With r²SCAN, we obtain for ordered Mg0.25Zn0.75Se (P-43m) an average volume per atom of 24 Å³/atom.
With HSE, we obtain for MnPtNi4 (Cmmm) (-1.5% uniaxial strain parallel to [100]) an average volume per atom of 13 Å³/atom.
With GGA-PBEsol, we obtain for AgNi2AlO4 (I-42m) (+2.4% biaxial strain in the (110) plane) an average volume per atom of 12 Å³/atom.
Calculations on In5PAs2Sb2 (C2/m) with HISS yield an average volume per atom of 24 Å³/atom.
Calculations on HfSn2Se6 (R-3) with HSE06+D3(BJ) yield an average volume per atom of 25 Å³/atom.
With r²SCAN, we obtain for Y2Se3 (Fddd) an average volume per atom of 29 Å³/atom.
With r²SCAN, we obtain for SrO (P42/mnm) an average volume per atom of 23 Å³/atom. In experiments on SrO (Fm-3m), the volume is 17.19 Å³/atom (298 K, diffraction).
With LDA, we obtain for CuIn3P2S2 (P-4m2) an average volume per atom of 23 Å³/atom.
Calculations on CuAlCOCl4 (P-1) (-0.5% uniaxial strain parallel to [100]) with LDA yield an average volume per atom of 21 Å³/atom. When unstrained CuAlCOCl4 (P-1) is measured, the volume is 24.41 Å³/atom (298 K, diffraction).
Calculations on ZrGe (Cm) (at 3 GPa) with r²SCAN yield an average volume per atom of 20 Å³/atom.
With GGA-PBEsol, we obtain for IrSnTe (P21/c) an average volume per atom of 22 Å³/atom.
Calculations on RaSrSTe (R3m) (+1% uniaxial strain parallel to [0001]) with PET-MAD-S 1.6 (machine-learned potential) yield an average volume per atom of 37 Å³/atom.
With r2SCAN+D3(BJ), we obtain for PtPdSe4 (C2/m) ((100) biaxial strain, ε = -0.75%) an average volume per atom of 20 Å³/atom.
With r²SCAN, we obtain for W2CuAl (Pmmm) an average volume per atom of 15 Å³/atom.
With GGA-PBEsol, we obtain for PtAs2 (Pa-3) an average volume per atom of 18 Å³/atom. As measured, PtAs2 (Pa-3) has a volume of 17.71 Å³/atom (diffraction).
With HSE, we obtain for GdPt5Al2 (I4/mmm) an average volume per atom of 16 Å³/atom.
With GGA-PBEsol, we obtain for ordered CdS0.25Se0.75 (Pmn21) an average volume per atom of 27 Å³/atom.
Calculations on CsLiSnBr4Cl2 (C2) ((001) biaxial strain, ε = -3%) with SG4 yield an average volume per atom of 35 Å³/atom.
Calculations on B2Al4Sb5As (P3m1) with optB86b-vdW yield an average volume per atom of 25 Å³/atom.
With BEEF-vdW, we obtain for Co4Ni2AlIn5 (I4/mmm) an average volume per atom of 15 Å³/atom.
Calculations on Cr3Si-type V3As with MS1 yield an average volume per atom of 13 Å³/atom.
Calculations on TiNi3 (Fmmm) with EAM (force field) yield an average volume per atom of 12 Å³/atom. When TiNi3 (P63/mmc) is measured, the volume is 11.67 Å³/atom (diffraction).
With PET-OMat-S (machine-learned potential), we obtain for ScAlSn (Cmcm) an average volume per atom of 21 Å³/atom.
With mBEEF, we obtain for Ca2CuAuO4 (P4/mmm) an average volume per atom of 14 Å³/atom.
Calculations on Mg2Pd3Sn (P-3m1) with r²SCAN yield an average volume per atom of 16 Å³/atom.
Calculations on Sc2InGaO6 (P-3m1) with r²SCAN yield an average volume per atom of 12 Å³/atom.
Calculations on SnGeSi (C2/m) (-1.6% biaxial strain in the (100) plane) with LDA yield an average volume per atom of 24 Å³/atom.
With OFR2, we obtain for Hf2Ge (I4/mcm) (+1% uniaxial strain parallel to [110]) an average volume per atom of 19 Å³/atom.
Calculations on MoRu3Co2 (P-6m2) with GGA-PBEsol yield an average volume per atom of 13 Å³/atom.
With LDA, we obtain for In4NPAs2 (R3m) (+1% uniaxial strain along [1-100]) an average volume per atom of 24 Å³/atom.
With BEEF-vdW, we obtain for Rb2ZnGeSe4 (I-42m) an average volume per atom of 31 Å³/atom.
Calculations on YVO4 (I41/amd) (-4.5% biaxial strain in the (001) plane) with PBEsol+U yield an average volume per atom of 12 Å³/atom. As measured, unstrained YVO4 (I41/amd) has a volume of 13.28 Å³/atom (diffraction).